First-principles data

Crystal, Symmetry, Method, Result, expt.
Nb5Si3B, P63/mcm, PBE, net magnetic moment μ 0.0 μ_B/atom, -
YOsB2 (yttrium osmium boride), "Pnma, no. 62", PBE, mass density 9.97 g/cm³; signed distance to the hull of all other phases (positive above) -3 meV/atom; cohesive energy per atom 6.84 eV/atom; N(EF) 0.42 per eV per atom, -
Ge2As, R-3m, rev-vdW-DF2, enthalpy of formation 0.0 eV/atom, -
Pt4B3 (platinum boride), "C2/m, no. 12", r2SCAN, net magnetic moment μ 0.0 μ_B/atom, -
intermetallic Mg2Ni4GaSn, "P4/mmm, no. 123", r2SCAN, average volume per atom 13 Å3/atom, -
Sr2FeInO5 (strontium iron indium oxide), "Ima2, no. 46", r2SCAN+U, average volume per atom 14 Å3/atom, -
RbTlBr3 (rubidium thallium bromide), "P2_1/m, no. 11", r2SCAN+rVV10, average volume per atom 33 Å3/atom, -
Ca2AlVO5 (calcium aluminum vanadium oxide), "Cm, no. 8", r2SCAN+U, enthalpy of formation -3.2 eV/atom, -
Mg2PoTe, "Pbam, no. 55", r2SCAN+rVV10, mass density 4.53 g/cm³; signed distance to the hull of all other phases (positive above) 21 meV/atom; cohesive energy per atom 3.01 eV/atom, -
Co2CrCl6 (cobalt chromium chloride), "Pnnm, no. 58", r2SCAN+U+rVV10, mass density 3.43 g/cm³; signed distance to the hull of all other phases (positive above) 47 meV/atom, -
ordered BaTa2Se2.5S1.5, "Cm, no. 8", DD-r2SCANH with spin-orbit coupling, energy by which the lowest direct gap exceeds the band gap with the DD-r2SCANH functional 0.13 eV, -
BaF2, P63/mmc, r2SCAN, average volume per atom 17 Å3/atom, BaF2 (Fm-3m): volume 19.86 Å³/atom (diffraction)